First-principles data

PET-MAD-S 1.6 (machine-learned potential) run on AlBaGa₂Hg (No. 119) finished: mean atomic volume = 24 Å³/atom
AM05 run on Mg3HgO4 (P-6m2) finished: formation energy per atom = -2.1 eV/atom
DFT-PBEsol run on Bi₄CdHgSiSn (No. 82) finished: mean atomic volume = 35 Å³/atom
DFT-r2SCAN run on As₃GaIn₄Sb₂ (No. 160), +1% biaxial strain in the (11-20) plane finished: elastic strain energy = 1.663 meV atom⁻¹, average in-plane stress (σxx + σyy)/2 (tensile > 0) = 0.939 GPa
DD-r²SCANH run on chalcopyrite As₂MgSi (No. 122), +1.6% biaxial strain in the (100) plane, other dimensions held finished: calculated Eg (direct) = 2.029 eV [observed: unstrained As2MgSi (I-42d): optical gap 1.83 eV (at an unstated temperature)]
DFT-HSE06 run on Al₃Ba₂GaTe₈ (No. 111) finished: calculated bandgap energy = 2.0 eV
rVV10 run on HfSe₄Ti (No. 10), -2% biaxial strain in the (100) plane finished: mean atomic volume = 23 Å³/atom
DFT (LDA) run on Hf₂O (No. 164), on the lattice of Ti2O finished: density of states N(E) averaged over approximately EF ± 0.2 eV = 0.251 states/eV per atom, mean magnitude of the group velocity on the Fermi surface = 5.665 10⁵ m/s